Computed values

## LaHfSbO6 (space group P312, trigonal), -1% equibiaxial strain in (11-20)
DFT-r2SCAN results
threshold energy for strong absorption (10 per micrometer): 5.033 eV
R(589 nm): 10.97 %
n at 589 nm: 1.991
imaginary part of the refractive index at 589 nm: 0.000
n at 193 nm: 2.331
imaginary part of the refractive index at 193 nm: 0.477

## Cs2NaLi2Br5 (space group P-1)
DFT (LDA) results
conduction-band effective mass: 0.35 m0

## Kr (space group Fm-3m, cubic), under 1 GPa pressure
LDA+SOC results
computed bandgap: 6.53 eV
experimental value: Kr (solid, Fm-3m) at ambient pressure: band gap 11.6 eV (single crystal)

## Mg4HgS2Te3 (space group Cm, monoclinic)
DFT-PBEsol results
hole eff. mass (directional harmonic avg.): 0.584 m0

## SiGe5 (space group P21/m, monoclinic)
GFN1-xTB (tight binding) results
lowest ω_opt(Γ) (< 0 if imaginary): 49.92 1/cm

## alpha-As2Te3 (space group C2/m, monoclinic)
rev-vdW-DF2 results
conduction-band effective mass: 0.17 m0
experimental value: electron mass 0.36 m_e (300 K)

## PbGe14Si (space group P3m1, trigonal), under 3 GPa pressure
MACE-MPA-0 (machine-learned potential) results
volume: 23.3 A^3/atom

## chalcopyrite AgAlS2
MS-PBEl results
volume: 21.6 A^3/atom
experimental value: volume 20.80 Å³/atom (diffraction)

## Y2GeO5 (space group C2/c, monoclinic)
DFT-PBEsol results
formation energy: -3.04 eV/atom

## HfZrSnO6 (hafnium zirconium tin oxide) (space group P3m1, trigonal)
MACE-MPA-0 (machine-learned potential) results
remark: without LO-TO splitting
highest Γ-point phonon frequency: 600 1/cm

## AgSn2Sb (silver tin antimonide) (space group R-3m, rhombohedral), -0.5% equibiaxial strain in (0001)
vdW-DF3-opt2 results
mean density of states in a window of roughly ±0.2 eV centred on EF: 0.425 states/eV per atom
average Fermi velocity: 9.501 10⁵ m/s

## NbWCN (space group P3m1, trigonal)
LAK results
volume: 11.1 A^3/atom

## Tl2PbBr4 (space group C2/m), -2.4% uniaxial strain along [100]
GLLB-SC results
computed bandgap: 3.94 eV

## InAl2NSb2 (space group Cm, monoclinic)
PET-OMat-S (machine-learned potential) results
lowest ω_opt(Γ) (< 0 if imaginary): 32.04 1/cm

## ordered PbSe0.5S1.5 (space group Fmm2, orthorhombic)
DFT-HSE06 results
volume: 24.5 A^3/atom

## intermetallic Sr4Pd3Sn (space group Pmm2, orthorhombic)
DFT-PBEsol results
formation energy: -0.55 eV/atom

## CsK2TlCl4 (space group P2/m), +1.5% biaxial strain in the (010) plane
DFT (LDA) results
computed bandgap: 3.76 eV

## Cr2NiB2 (chromium nickel boride) (space group Immm, orthorhombic)
RPA@r2SCAN results
formation energy: -0.35 eV/atom

## C6H6O4 (space group P21, monoclinic)
rVV10 results
computed bandgap: 3.25 eV

## intermetallic Cu2RhAl3 (space group P4/mmm, tetragonal), fixed Ru2RhAl3 cell
DFT-HSE06 results
computed bandgap: 0.00 eV

## intermetallic Ti3Cu2Al (space group P4/mmm, tetragonal)
PET-OMat-S (machine-learned potential) results
elastic constant C44: 77.47 GPa
ν_VRH: 0.335
polycrystalline P-wave velocity: 5.633 km/s
speed of sound (shear waves, polycrystal): 2.804 km/s
Debye temperature from elastic wave velocities: 380.0 K

## ZrTiPt2Si2 (zirconium titanium platinum silicide) (space group P-4m2, tetragonal)
DFT-r2SCAN results
volume: 17.9 A^3/atom

## C8H16N2O8S2 (space group P-1, triclinic)
rVV10 results
remark: doubtful
hole eff. mass (directional harmonic avg.): 8.605 m0

## Ga2AlP3 (gallium aluminum phosphide) (space group Cm, monoclinic)
DFT-r2SCAN results
volume: 20.3 A^3/atom